formula, space group, measured, functional, result
intermetallic Sr₃Ag₈In₃, #71, -, DFT-r2SCAN, real part ε1 of the complex permittivity for 633 nm light -15; dielectric loss factor ε″ at 633 nm wavelength 13
intermetallic Zr₂MoIr, #225, -, DFT-r2SCAN, density of states at the Fermi energy including spin-orbit interaction 0.81 per eV per atom
HoCu3Mn4O12, Im-3, -, r2SCAN+U, electronic density of states at the Fermi level N(EF) 0.14 per eV per atom
intermetallic SrRh, #62, -, DFT-r2SCAN, net spin moment 0.00 Bohr magnetons per atom
Rb6Ba4Cu12Se13, Im-3, -, r2SCAN+rVV10, E_form -1.00 eV/atom
C₆H₆BFO₂, #14, "volume 9.74 Å³/atom (100 K, diffraction)", r2SCAN+rVV10, volume 9.1 Å^3/atom
intermetallic ScNiZn₁₁, #12, -, DFT-r2SCAN, real part ε1 of the complex permittivity for 633 nm light -1.2; dielectric loss factor ε″ at 633 nm wavelength 21
intermetallic Ba₃Sr₆Ca₂, #12, -, DFT-r2SCAN, nearest-neighbour Sr–Ca distance 4.07 Å; smallest barium–barium separation d_min 4.09 Å; smallest strontium–strontium separation d_min 4.09 Å
hafnium antimonide (Hf₄Sb₃), #220, -, DFT-r2SCAN, E_form -0.52 eV/atom
strontium magnesium palladium silicide (SrMgPdSi₂), #119, -, DFT-r2SCAN, average Bader charge of Sr 1.35 e; average Bader charge of Mg 1.56 e; average Bader charge of Pd -0.94 e; average Bader charge of Si -0.99 e
lithium scandium plutonium sulfide (LiScPu₂S₄), #10, -, DFT-r2SCAN, nearest-neighbour Sc–S distance 2.62 Å; nearest-neighbour Li–S distance 2.65 Å; nearest-neighbour Pu–S distance 2.79 Å
PdS₆Br₂, #2, -, r2SCAN+rVV10, electron effective mass at 17° from [11̄0] 0.52 m_e; electron effective mass at 12° from [011̄] 4.9 m_e; electron effective mass at 25° from [101] 13 m_e
intermetallic Ni₄IrPt₃, #12, -, DFT-r2SCAN, density of states at the Fermi energy including spin-orbit interaction 1.03 per eV per atom; cohesion energy calculated with SO coupling 5.08 eV/atom
Pb₃Se₂At₂, #12, -, r2SCAN+rVV10, me* along b 0.19 m_e; electron effective mass at 3° from [101] 0.28 m_e; effective electron mass at 20° to the c direction 0.37 m_e
CsRb(O2)Cl, Cm, -, r2SCAN+rVV10, "m*h,b 3.2 m_e; a-axis hole effective mass 3.8 m_e"
copper magnesium oxide (CuMg₃O₄), #65, -, DFT-r2SCAN, spacing between the uppermost valence band and the next one of like spin 0.53 eV